Formula  Space group  Functional  Remark  Bulk modulus K [GPa]  experiment
SrPdAg  Imma  PBEsol  -  76  -
L10 AuCu  P4/mmm  PBEsol  -  172  AuCu (alloy, Fm-3m): bulk modulus 163 GPa ((C11+2C12)/3 from measured elastic constants)
Fe6Cr2MoMn3  Immm  PBEsol  -  247  -
VMo2B2  P4/mbm  PBEsol  -  311  -
In2GaAs2Sb  I-4m2  PBEsol  -  53  -
V6FeIr  Pm-3  PET-OMat-S (machine-learned potential)  -  221  -
Nb3C2  P4/mbm  PBEsol  -  278  -
AsS2  P-3m1  r2SCAN+D3(BJ)  -  45  -
TaW3Mo4  P2/m  PBEsol  -  288  -
PbMn2I6  C2/m  rVV10  -  19  -
Nb2W2Mo3  C2/m  PBEsol  -  263  -
La4AsN3  Pm-3m  MACE-MPA-0 (machine-learned potential)  -  96  -
BaInGa2Ge  C2  PBEsol  -  50  -
changchengite (IrBiS)  -  r2SCAN  -  137  -
Ba6CaMg  I4/mmm  r2SCAN  doubtful: it relaxed to a cell whose proportions differ from the given one's by over 8%  9  -
Ru5Ni2Pt  Cm  MACE-MPA-0 (machine-learned potential)  -  277  -
BaCaAsP  P3m1  HSE06  -  44  -
Ga6Al2P5Sb3  R3m  PBEsol  -  67  -
V5WRu4  P4/mmm  SevenNet-l3i5 (machine-learned potential)  -  268  -
VIr2Se6  C2/m  SevenNet-0 (machine-learned potential)  -  82  -
TiTaMoIr  F-43m  PET-MAD-S 1.6 (machine-learned potential)  -  206  -
SnO2  Fd-3m  MACE-MPA-0 (machine-learned potential)  -  71  SnO2 (rutile, P42/mnm): bulk modulus 212.3 GPa
Mg2GeO4  Imma  PBEsol  -  154  Mg2GeO4 (Pnma): bulk modulus 120 GPa (Brillouin spectroscopy)
Ti3Ta3Ge4  Amm2  PET-OMat-S (machine-learned potential)  -  162  -